First-principles data

Q: What does DFT-r2SCAN give for MnNd2O4 (Fmmm) (remark: doubtful: the average over energy may be far from the value at the Fermi level itself, and can even change the other way)?
A: The density of states within about 0.4 eV of the Fermi level is 0.470 states/eV per atom.

Q: What does MACE-MPA-0 (machine-learned potential) give for a two-dimensional (2D) nanosheet of GaInSe2 (remark: without LO-TO splitting)?
A: The top optical phonon is 249 cm-1.

Task: estimate the DFT-PBEsol result for B2Fe3Ni (Fmm2).
Answer: volume 8.7 Å³/atom

Task: estimate the DFT-PBE result for AlInN2 (P3m1).
Answer: shear modulus (Hill average) 74.49 GPa, Young's modulus (Hill average) 191.4 GPa, elastic constant C11 246.6 GPa, elastic constant C12 96.27 GPa and elastic constant C13 84.33 GPa

Q: What does DFT-PBEsol give for WMoNi2 (Pmm2) (+1.6% biaxial strain in the (100) plane)?
A: The volume is 13.1 Å³/atom.

Q: What does DFT-r2SCAN give for Mg2OsH6 (Fm-3m) (+2% biaxial strain in the (111) plane, other dimensions held)?
A: The calculated band gap is 3.71 eV.

Q: What does DFT-r2SCAN give for NiSi (nickel monosilicide) (Pmmn) (under uniaxial strain of -1.5% in the [001] direction)?
A: The density of states within about 0.2 eV of the Fermi level is 0.254 states/eV per atom, the mean Fermi velocity is 6.112 10⁵ m/s, the energy relative to the unstrained cell is 3.131 meV/atom and the uniaxial stress, positive in tension is -6.043 GPa.

Q: What does HSE06@PBE give for alpha-zinc diphosphide?
A: The calculated band gap is 2.16 eV.
In experiments on ZnP2 (P43212), the band gap is 2.21 eV (optical spectra).

Task: estimate the DFT-PBEsol result for KSrFe4As4 (C2/m) (+0.5% uniaxial strain along [001]).
Answer: density of states within about 0.2 eV of the Fermi level 0.802 states/eV per atom

Q: What does DFT-PBE give for CoNi3Si4 (R3)?
A: The energy of formation is -0.45 eV/atom.

Task: estimate the SevenNet-0 (machine-learned potential) result for BeMg3Hg3Te7 (R3m).
Answer: lowest optical phonon at the zone centre (negative if imaginary) 14.15 cm⁻¹

Task: estimate the SevenNet-l3i5 (machine-learned potential) result for Br3Cs2I3S (R3m).
Answer: volume 42.7 Å³/atom

Task: estimate the DFT-r2SCAN result for NaNiO8W2 (P-3m1).
Answer: largest spin moment on one atom 1.970 μB

Q: What does DFT-PBE give for a two-dimensional (2D) nanosheet of In6S2Se3Te (in-plane εxx = εyy = +1.2%)?
A: The mean distance to the nearest neighbour is 2.659 Å, the height between the outermost atoms is 5.581 Å, the shortest distance from S to its first shell of neighbours is 2.578 Å and the longest distance from S to its first shell of neighbours is 2.578 Å.

Q: What does DFT-HSE06 give for a two-dimensional (2D) nanosheet of SSe3SiSn (with the lattice vectors of SnGeSSe3)?
A: The calculated band gap is 0.94 eV.

Task: estimate the DFT (LDA) result for Al2NP (R3m) (under uniaxial strain of +1% in the [1-100] direction).
Answer: energy relative to the unstrained cell 0.497 meV/atom and uniaxial stress, positive in tension 1.223 GPa

Q: What does DFT-PBEsol give for hcp Hf (P63/mmc) (+0.75% biaxial strain in the (10-10) plane) (remark: without LO-TO splitting)?
A: The top optical phonon is 98 cm-1.

Q: What does PET-OMat-S (machine-learned potential) give for M'-lutetium tantalate (ε_biax = +3% in the (001) plane, all other strains zero) (remark: doubtful: this method may have relaxed the cell to another structure than the given one)?
A: The energy relative to the unstrained cell is 23.54 meV/atom and the mean in-plane stress, positive in tension is 9.448 GPa.

Task: estimate the DFT-PBE result for C15 TaV2 (Fd-3m) (+0.75% uniaxial strain along [001]).
Answer: energy relative to the unstrained cell 0.286 meV/atom and uniaxial stress, positive in tension 0.939 GPa

Task: estimate the DFT-PBE result for cubic PbVO3 (Pm-3m) (spins alternating (111) planes).
Answer: density 8.589 g/cm³ and mean distance to the nearest neighbour 2.110 Å

Q: What does PET-MAD-S 1.6 (machine-learned potential) give for Nb3O8W (Cmmm) (P = 12 GPa)?
A: The volume is 11.1 Å³/atom.

Q: What does PET-MAD-S 1.6 (machine-learned potential) give for As2Ga6PSb3 (Pm) (with the lattice vectors of In6PAs2Sb3)?
A: The shear modulus (Hill average) is 26.81 GPa and the Young's modulus (Hill average) is 58.34 GPa.

Task: estimate the vdW-DF-cx result for F2MoN2W (P-6m2).
Answer: energy of formation -0.56 eV/atom

Q: What does DFT-PBEsol give for MoN2Ti (P3m1)?
A: The density of states within about 0.4 eV of the Fermi level is 0.401 states/eV per atom.